Calculated properties

Within optB88-vdW, Hg-1223 (HgBa$_{2}$Ca$_{2}$Cu$_{3}$O$_{8}$) (+1.6% uniaxial strain along [100]) (remark: doubtful) is found to have an electronic DOS in a window of about ±0.4 eV centered on the Fermi energy of 0.145 states/eV per atom.
Within PBEsol, SrFCl (#194) is found to have a density of 3.898 g cm⁻³, an average distance from each atom to its closest neighbor of 2.634 Å, a lattice parameter a of 4.119 Å, a lattice parameter c of 8.237 Å and a ⟨d$_{NN}$⟩ (Cl site, 12-fold coordination) of 3.146 Å.
Zn$_{4}$Se$_{3}$Te (#8) (+2% uniaxial strain along [010]) was studied in PBE, where its lattice parameter a equals 13.68 Å, its unit cell dimension b equals 4.225 Å, its lattice parameter c equals 7.109 Å, its density equals 5.149 g cm⁻³, its average distance from each atom to its closest neighbor equals 2.504 Å and its minimum first-shell coordination distance d$_{min}$ of Te equals 2.629 Å.
Al$_{4}$PAs$_{3}$ (#156) was studied in LDA, where its volume per atom equals 21.7 Å3/atom.
Mg$_{2}$FeVO$_{6}$ (#123) was studied in PBE, where its electronic DOS in a window of about ±0.2 eV centered on the Fermi energy equals 0.275 states/eV per atom, its spin polarisation of the electronic states near the Fermi level equals -57.67 % and its largest atomic spin magnetic moment equals 2.208 μ_B.
Cd$_{3}$MgSn$_{2}$O$_{8}$ (#6) (+2% biaxial strain in the (100) plane) was studied in PW91 (remark: doubtful), where its harmonic average of the effective mass of holes over crystal directions equals 3.663 m_0.
Within PBEsol, Na$_{6}$MnCl$_{8}$ (#225) is found to have a largest atomic spin magnetic moment of 4.337 μ_B.
Within rigid-ion Morse (force field), Ba2SnTiO6 (Fm-3m) (-2% uniaxial strain along [110]) is found to have a volume per atom of 13.3 Å3/atom.
SnGe$_{6}$Si (#156) was studied in PET-MAD-S 1.6 (machine-learned potential), where its volume per atom equals 24.1 Å3/atom.
Li$_{2}$VSe$_{2}$ (#42) (+1% biaxial strain in the (001) plane) was studied in PET-OMat-S (machine-learned potential), where its strain energy per atom equals 0.774 meV/atom and its average in-plane stress (tensile positive) equals 0.599 GPa.
pyrite-type CoSe$_{2}$ (+1% uniaxial strain along [111]) was studied in r2SCAN, where its electronic DOS in a window of about ±0.4 eV centered on the Fermi energy equals 0.715 states/eV per atom.
Within r2SCAN, a 2D sheet of MoVSe$_{4}$ is found to have an electronic DOS in a window of about ±0.2 eV centered on the Fermi energy of 0.576 states/eV per atom.
Mo$_{4}$SSe$_{7}$ (#6) (+1% uniaxial strain along [100]) was studied in GLLB-SC, where its theoretical minimum direct energy gap equals 1.540 eV.
Within PBE, AlIn$_{3}$Sb$_{2}$Bi$_{2}$ (#42) (+1% uniaxial strain along [010]) is found to have a maximum distance from Al to its first-shell neighbors of 2.950 Å and an average lateral strain of -0.442 %.
RuCo$_{2}$PdSi$_{8}$ (#123) was studied in RPBE, where its electronic DOS in a window of about ±0.4 eV centered on the Fermi energy equals 0.343 states/eV per atom.
Within PBE, CdRuPSb (#160) (on the lattice of CdRuPAs) is found to have an electronic DOS in a window of about ±0.2 eV centered on the Fermi energy of 0.613 states/eV per atom and an average Fermi velocity of 5.215 10⁵ m/s.
Within PBE, CoRu$_{3}$Si$_{8}$ (#166) is found to have a volume per atom of 14.5 Å3/atom.
Sn$_{3}$N$_{4}$ (#220) was studied in PBE (remark: doubtful), where its harmonic average of the effective mass of holes over crystal directions equals 5.547 m_0.
A 2D sheet of Sc$_{4}$Se$_{3}$Te$_{3}$ was studied in r2SCAN, where its ΔE$_{f}$ equals -1.63 eV/atom.
Within r2SCAN, PtSb (#194) (on the lattice of NiSb) is found to have an electronic DOS in a window of about ±0.2 eV centered on the Fermi energy of 0.277 states/eV per atom and an average Fermi velocity of 9.889 10⁵ m/s.
Within PBEsol, ScPd$_{3}$ (#221) (on the lattice of ScAl3) is found to have an elastic stiffness constant C$_{44}$ of 64.21 GPa, a VRH Poisson's ratio of 0.289, a longitudinal wave velocity of the polycrystalline aggregate of 4.317 km/s, a polycrystalline transverse sound velocity of 2.350 km/s and a Debye temperature from elastic wave velocities of 304.2 K.
Within r2SCAN, Sc5Ga2N7 (R-3m) (remark: doubtful: it includes the strain energy of another functional's geometry) is found to have a ΔE$_{f}$ of -1.62 eV/atom.
PdS2 (P63/mmc) was studied in PBE (remark: doubtful: it includes the strain energy of another functional's geometry), where its relative energy vs. the Pbca polymorph equals 338.3 meV/atom.
zinc-blende BeO was studied in SevenNet-0+D3(BJ) (machine-learned potential), where its ΔE$_{f}$ equals -2.80 eV/atom. When BeO (P63mc) is measured, the formation enthalpy is -609.4 kJ/mol (298 K, Kubaschewski thermochemical tables).
LaSn2Pb (P4/mmm) was studied in PET-OMat-S (machine-learned potential), where its volume per atom equals 28.9 Å3/atom.
Within PET-MAD-S 1.6 (machine-learned potential), Tl$_{2}$TeCl$_{6}$ (#225) (+1% uniaxial strain along [001]) is found to have a volume per atom of 29.0 Å3/atom. When unstrained Tl2TeCl6 (Fm-3m) is measured, the volume is 28.68 Å³/atom (diffraction).
Within PBEsol, Mn2CoNi (P4/mmm) is found to have a lattice parameter a of 2.856 Å, a lattice parameter c of 5.652 Å, a density of 8.196 g cm⁻³, an average distance from each atom to its closest neighbor of 2.458 Å, a minimum first-shell coordination distance d$_{min}$ of Ni of 2.478 Å and a maximum distance from Ni to its first-shell neighbors of 2.478 Å.
Within SevenNet-l3i5 (machine-learned potential), KAs$_{4}$O$_{6}$I (#191) is found to have a ΔE$_{f}$ of -1.31 eV/atom.
RuNiCu (I4mm) (+1% uniaxial strain along [100]) was studied in PET-MAD-S 1.6 (machine-learned potential), where its volume per atom equals 11.9 Å3/atom.
Within PET-OMat-S (machine-learned potential), CuGaW$_{2}$O$_{8}$ (#3) (remark: without LO-TO splitting) is found to have a highest Γ-point phonon frequency of 817 cm⁻¹.
YLuGa$_{2}$O$_{6}$ (#121) was studied in PBE, where its lattice parameter a equals 5.400 Å, its lattice parameter c equals 7.625 Å, its density equals 7.458 g cm⁻³, its average distance from each atom to its closest neighbor equals 2.026 Å, its minimum first-shell coordination distance d$_{min}$ of Ga equals 1.906 Å and its maximum distance from Ga to its first-shell neighbors equals 1.998 Å.
Within r2SCAN, a sheet of MoWS4 (+6% biaxial strain in its plane) is found to have an electron affinity of 5.12 eV.